Computed values

MgZn7O8 [Pm] was studied in MACE-MPA-0 (machine-learned potential), where its V/N equals 12.4 Å3/atom.
Ta4NbV3C4 [Pm] was studied in PBEsol, where its V/N equals 12.6 Å3/atom.
Within r2SCAN, rock-salt lead(II) selenide is found to have a V/N of 29.5 Å3/atom. Measurements on PbSe (Fm-3m) find a volume of 28.71 Å³/atom (diffraction).
Within PBE, YCu4Al8 [I4/mmm] (uniaxial strain ∥ [110]: +1.5%) is found to have a V/N of 15.6 Å3/atom.
BaSnS3 [Imma] was studied in PBE, where its V/N equals 26.1 Å3/atom.
SnSb2O6 [R3] (R3-type order, 80% pairs of dissimilar atoms) was studied in SevenNet-0 (machine-learned potential), where its V/N equals 15.4 Å3/atom.
Within LDA, nevskite (BiSe) [P-3m1] (+1% biaxial strain in the (0001) plane) is found to have a V/N of 28.5 Å3/atom. Experimentally, unstrained BiSe (Fm-3m) has a volume of 26.87 Å³/atom (diffraction).
Within PBE, SnPtS2Se2 [Imm2] is found to have a V/N of 24.7 Å3/atom.
Within Tersoff (force field), cubic gallium(III) nitride is found to have a V/N of 11.4 Å3/atom. In experiments on GaN (P63mc), the volume is 11.52 Å³/atom (diffraction).
Within PET-OMat-S (machine-learned potential), Cd3ZnSe4 [R-3m] is found to have a V/N of 22.6 Å3/atom.
Zn5S2Se2Te [I-4m2] was studied in PBEsol, where its V/N equals 22.1 Å3/atom.
Gd2Cu6As2P3 [I4/mmm] was studied in PBE+U, where its V/N equals 16.3 Å3/atom.
GaAlNAs [P3m1] (uniaxial strain ∥ [11-20]: -1.2%) was studied in MACE-MPA-0 (machine-learned potential), where its V/N equals 16.1 Å3/atom.
Within LDA, arsenolite (arsenic(III) oxide) [Fd-3m] is found to have a V/N of 14.8 Å3/atom. In the lab, As2O3 (Fd-3m) shows a volume of 16.97 Å³/atom (295 K, diffraction).
Within PET-OMAD-S (machine-learned potential), SrC2N2Te2 [C2/c] is found to have a V/N of 23.0 Å3/atom.
LuYO3 [P3m1] (uniaxial strain ∥ [11-20]: +0.5%) was studied in PBE, where its V/N equals 13.4 Å3/atom.
InVTe3 [P3m1] ((0001)-plane biaxial strain: -2%) was studied in PBE+D3(BJ), where its V/N equals 28.6 Å3/atom.
tin(IV) sulfide (SnS2) [I-42d] was studied in r2SCAN, where its V/N equals 28.9 Å3/atom.
Within optB86b-vdW, AuCu3-type ScGa3 is found to have a V/N of 17.0 Å3/atom. In experiments on it, the volume is 17.17 Å³/atom (diffraction).
IrPd2NiGe2 [P-4m2] (-1.2% uniaxial strain along [100]) was studied in PBE, where its V/N equals 15.0 Å3/atom.
Within PBE, SnSi5C2Ge4 [Cm] is found to have a V/N of 18.7 Å3/atom.
CrTaNbC3 [Amm2] (ferromagnetic (100) planes stacked antiferromagnetically) was studied in PBEsol, where its V/N equals 10.3 Å3/atom.
Pt [Fm-3m] was studied in GFN1-xTB (tight binding), where its V/N equals 17.3 Å3/atom. Experimentally, it has a volume of 15.09 Å³/atom (diffraction).
ScAlN2 [P3m1] (uniaxial strain ∥ [11-20]: +1.2%) was studied in PBE, where its V/N equals 12.6 Å3/atom.
Within PBEsol, HfTi2NiSi4 [Pm] (uniaxial strain ∥ [001]: -1.5%) is found to have a V/N of 14.4 Å3/atom.
Within PET-OMat-S (machine-learned potential), beta-silicon nitride (P63/m starting geometry) is found to have a V/N of 10.6 Å3/atom. Experimentally, it has a volume of 10.39 Å³/atom (150 K, diffraction).
Within PBE, RuPtGeSi [P21] ((010)-plane biaxial strain: -1.5%) is found to have a V/N of 14.2 Å3/atom.
Rb2PbO3 [Cmcm] was studied in AM05, where its V/N equals 20.7 Å3/atom. When Rb2PbO3 (Cmc21) is measured, the volume is 20.34 Å³/atom (diffraction).
Within PBE, Ni6BSi2 [P-62m] is found to have a V/N of 10.3 Å3/atom. As measured, it has a volume of 10.38 Å³/atom (diffraction).
SiGe [Pm] was studied in MACE-MPA-0 (machine-learned potential), where its V/N equals 21.7 Å3/atom.
Within non-SCC DFTB (tight binding), silicon dioxide (SiO2) [P6422] (uniaxial strain ∥ [1-100]: +0.75%) is found to have a V/N of 13.1 Å3/atom. Measurements on unstrained SiO2 (P6222) find a volume of 13.23 Å³/atom (diffraction).
Er [Fm-3m] (+0.8% uniaxial strain along [001]) was studied in PBEsol, where its V/N equals 30.4 Å3/atom. In experiments on unstrained Er (P63/mmc), the volume is 30.64 Å³/atom (diffraction).